GAM predicts that TiRu3Al2 (space group P4/mmm) (remark: doubtful: it includes the strain energy of another functional's geometry) has a formation energy of -0.70 eV per atom.
HISS predicts that the (001) surface of Sr2CrN3 (space group P-1) (6.0 Å film) has an electron affinity of 1.36 eV.
B3LYP gives a Fe substitutional on Ga (site 1 of 4) in In2Ga4As5Sb (space group Pm) (1 in 8) (remark: doubtful: the moment doesn't fit the electron count, so bands are partly filled on this k-mesh) a computed gap between filled and empty levels of 0.000 eV, a net spin moment of the cell of 4 μB and a largest spin moment on one atom of 3.394 μB.
r2SCAN predicts that a (110)-oriented Mg2ScZn surface (space group P4mm) (17.8 Å film) has a surface energy of 0.96 J/m².
HSE06 predicts that the (11-20) surface of Ga3AlPAs3 (space group P3m1) (9.9 Å film) has an electron affinity of 3.69 eV.
PET-OMat-S (machine-learned potential) predicts that a neutral La vacancy defect (site 1 of 5) in La12Y3In (space group P4/mmm) (32-atom cell, from the pure elements) has a formation energy of 1.66 eV.
r2SCAN gives a neutral Pt antisite on the Ge site (next to 3 Pd and 6 Pt) in PdPtGe (space group P31m) (27-atom cell) a mean outward shift of the defect site's first shell of neighbours of 0.093 Å and a largest shift of a host atom of 0.162 Å.
As measured, WS2 (R3m) has an optical gap of 2.0 eV (nanostructure, 1 layer, 295 K, photoluminescence). r2SCAN+D3(BJ) gives a sheet of 3R-tungsten disulphide (4 layers) a computed band gap of 1.25 eV.
PBEsol predicts that a (100)-oriented Na3CoO2 surface (space group P4_2/mnm) (13.9 Å film) has a largest spin moment on one atom of 1.635 μB.
PET-MAD-S 1.6+D3(BJ) (machine-learned potential) gives a (10-10)-oriented MgPdF6 surface (space group R-3) (7.2 Å film) a surface energy of 1.45 J/m².
OFR2 gives CuNi3Al6 (space group Amm2) a density of states within about 0.4 eV of the Fermi level of 0.232 states/eV per atom.
PBEsol gives a (100) film of iron sesquioxide (about 10 Å thick, with V for the outermost Fe) a net magnetic moment of 0.83 μB per atom.
PET-OMat-S (machine-learned potential) predicts that YScCu (space group I4mm) has a lowest optical phonon at the zone centre (negative if imaginary) of 111.1 cm⁻¹.
HSE06 predicts that a (11-20)-oriented NaCuBrI surface (space group P3m1) (10.8 Å film) has a computed smallest direct gap of 3.269 eV.
r2SCAN predicts that filled skutterudite BaFe4Sb12 has a density of states within about 0.4 eV of the Fermi level of 0.421 states/eV per atom, a spin polarisation near the Fermi level of -86.97 % and a largest spin moment on one atom of 0.836 μB.
HSE06 predicts that ordered InP0.5As0.5 (space group Cm) has a volume of 27.0 Å³ per atom.